Simulation summary

Within DFT (r2SCAN), the Ca-Pd-Al compound Ca16PdAl12 [Cm, monoclinic] is found to have a mean atomic volume of 27.2 Å3/atom. K2PdH2F8 [P21/c, monoclinic] was studied in DFT (r2SCAN), where its mean atomic volume equals 13.9 Å3/atom. Within r2SCAN+rVV10, cesium silver yttrium bromide (Cs2AgYBr6) [Fm-3m, cubic] is found to have a mean atomic volume of 34.7 Å3/atom. the Zr-Nb-Al compound Zr4NbAl3 [C2/m, monoclinic] was studied in DFT (r2SCAN), where its mean atomic volume equals 19.9 Å3/atom. In experiments on YCd (Pm-3m), the volume is 25.72 Å³/atom (diffraction). Within DFT (r2SCAN), CsCl-type YCd is found to have a mean atomic volume of 26.1 Å3/atom. TiCu2Zn [Fm-3m] was studied in DFT (r2SCAN), where its mean atomic volume equals 13.1 Å3/atom. Within DFT (r2SCAN), strontium silver antimonide (Sr3Ag7Sb4) [C2/m, monoclinic] is found to have a mean atomic volume of 24.4 Å3/atom. HfVRu2 [Fm-3m] was studied in DFT (r2SCAN), where its mean atomic volume equals 15.2 Å3/atom. Ag2SbAsSe4 [Imma, orthorhombic] was studied in DFT (r2SCAN), where its mean atomic volume equals 22.6 Å3/atom. Within r2SCAN+rVV10, K(O2)F2 [C2/m] is found to have a mean atomic volume of 16.0 Å3/atom. Within r2SCAN+U, barium manganese titanium oxide (Ba2MnTiO6) [Fm-3m, cubic] is found to have a mean atomic volume of 12.3 Å3/atom. Within DFT (r2SCAN), MgZrSn [Pnma] is found to have a mean atomic volume of 22.0 Å3/atom. Na[B(OH)3][B3O3F2(OH)2] [P-1] was studied in DFT (r2SCAN), where its mean atomic volume equals 10.0 Å3/atom. Within DFT (r2SCAN), the Mg-Rh-Pd-In compound Mg3RhPd2In3 [P-62m, hexagonal] is found to have a mean atomic volume of 18.5 Å3/atom. Within r2SCAN+rVV10, potassium lithium silver selenide (K2LiAgSe2) [Ibam, orthorhombic] is found to have a mean atomic volume of 24.7 Å3/atom. Within DFT (r2SCAN), Na2ZrPoO6 [R-3, rhombohedral] is found to have a mean atomic volume of 12.8 Å3/atom.